SevenNet-0 (machine-learned potential) run on Ti2AgAl3 (space group R-3m) (remark: without LO-TO splitting) finished: highest optical phonon frequency at Γ = 529 1/cm
r2SCAN run on α-stannous sulfide, ε_biax = +1% in the (100) plane (remark: without LO-TO splitting) finished: highest optical phonon frequency at Γ = 297 1/cm
HISS run on InLuO8V2 (space group I-4m2) (remark: without LO-TO splitting) finished: highest optical phonon frequency at Γ = 995 1/cm
HSE06 run on AsBaO6Rh (space group P312) (remark: without LO-TO splitting) finished: highest optical phonon frequency at Γ = 723 1/cm
r2SCAN run on Ge7Si (space group P-4m2), -1% strain applied along the [110] axis (remark: without LO-TO splitting) finished: highest optical phonon frequency at Γ = 402 1/cm
PBEsol run on AuMg6Zn (space group I4/mmm) (remark: without LO-TO splitting) finished: highest optical phonon frequency at Γ = 246 1/cm
r2SCAN run on CuIr2Zn (space group P4mm), -1.5% strain applied along the [100] axis (remark: without LO-TO splitting) finished: highest optical phonon frequency at Γ = 224 1/cm
PBEsol run on AsB2P (space group Pmc2_1), ε_biax = -1.2% in the (001) plane (remark: without LO-TO splitting) finished: highest optical phonon frequency at Γ = 788 1/cm
LDA run on Ag3C6CoP6 (space group P-31m) (remark: doubtful: it relaxed to a cell whose proportions differ from the given one's by over 8%; without LO-TO splitting) finished: highest optical phonon frequency at Γ = 1315 1/cm
LDA run on calcium metaphosphate (space group C2/m) (remark: without LO-TO splitting) finished: highest optical phonon frequency at Γ = 1265 1/cm
PBEsol run on AgKO2 (space group C2/c) (remark: without LO-TO splitting) finished: highest optical phonon frequency at Γ = 590 1/cm
PBEsol run on BaSr3Zn2 (space group P4mm), +2% strain applied along the [001] axis (remark: without LO-TO splitting) finished: highest optical phonon frequency at Γ = 114 1/cm
GFN1-xTB (tight binding) run on NiAs-type aluminium arsenide, -1% strain applied along the [0001] axis (remark: doubtful: it relaxed to a cell whose proportions differ from the given one's by over 8%; without LO-TO splitting) finished: highest optical phonon frequency at Γ = 287 1/cm [observed: unstrained AlAs (zinc blende, F-43m): highest zone-centre phonon 363 cm⁻¹ (Raman)]
HISS run on BaSc2O2 (space group I4/mmm) (remark: without LO-TO splitting) finished: highest optical phonon frequency at Γ = 566 1/cm
PBEsol run on B5N4P (space group Imm2) (remark: without LO-TO splitting) finished: highest optical phonon frequency at Γ = 1116 1/cm
PBEsol run on Al4GaInP6 (space group P3m1) (remark: without LO-TO splitting) finished: highest optical phonon frequency at Γ = 468 1/cm
PBEsol run on AgAuIn2Zr8 (space group C2/m), ε_biax = +1% in the (001) plane (remark: without LO-TO splitting) finished: highest optical phonon frequency at Γ = 214 1/cm
PBEsol run on Cd3MgSe6Zn2 (space group P3m1), (11-20) biaxial strain, ε∥ = +2.4%, ε⊥ = 0 (remark: without LO-TO splitting) finished: highest optical phonon frequency at Γ = 285 1/cm
HSE06 run on AuCuSi2Sr (space group I-4m2), +0.8% strain applied along the [001] axis (remark: without LO-TO splitting) finished: highest optical phonon frequency at Γ = 364 1/cm
HSE06 run on Al4CuRh3 (space group P4/mmm) (remark: without LO-TO splitting) finished: highest optical phonon frequency at Γ = 410 1/cm
PBEsol run on lithium tetrathioantimonate (space group P-43m), ε_biax = +1% in the (001) plane (remark: without LO-TO splitting) finished: highest optical phonon frequency at Γ = 398 1/cm
PBEsol run on Be2O3S3ScW (space group P1) (remark: without LO-TO splitting) finished: highest optical phonon frequency at Γ = 795 1/cm
HSE06 run on CaFeO8S2 (space group C2/m) (remark: without LO-TO splitting) finished: highest optical phonon frequency at Γ = 1259 1/cm
PBEsol run on Co2NbSi2 (space group I4/mmm) (remark: without LO-TO splitting) finished: highest optical phonon frequency at Γ = 563 1/cm
optPBE-vdW run on O4PtRu (space group Cmmm), at 6 gigapascals (remark: without LO-TO splitting) finished: highest optical phonon frequency at Γ = 725 1/cm
HSE06+D3(BJ) run on CCuNO (space group Cmcm) (remark: without LO-TO splitting) finished: highest optical phonon frequency at Γ = 2244 1/cm
r2SCAN run on manganous oxide (space group P6_3mc), lattice parameters set to CdO values (remark: without LO-TO splitting) finished: highest optical phonon frequency at Γ = 379 1/cm [observed: unstrained MnO (rock salt, paramagnetic, Fm-3m): highest zone-centre phonon 267.8 cm⁻¹ (single crystal, 300 K, inelastic neutron scattering)]
PBEsol run on Cu2GeHgSSeTe2 (space group Cm) (remark: without LO-TO splitting) finished: highest optical phonon frequency at Γ = 309 1/cm
PET-MAD-S 1.6 (machine-learned potential) run on Ge3SiSn4 (space group Pmm2) (remark: without LO-TO splitting) finished: highest optical phonon frequency at Γ = 341 1/cm
r2SCAN run on CdMgSSe (space group R3m) (remark: without LO-TO splitting) finished: highest optical phonon frequency at Γ = 307 1/cm
PBEsol run on Cu2ZnGeTe3S (space group Cm), +1.2% uniaxial strain along [010] (remark: without LO-TO splitting) finished: highest optical phonon frequency at Γ = 303 1/cm
r2SCAN run on AgBa2CuF2Te2 (space group P-4m2), at 4 gigapascals (remark: without LO-TO splitting) finished: highest optical phonon frequency at Γ = 264 1/cm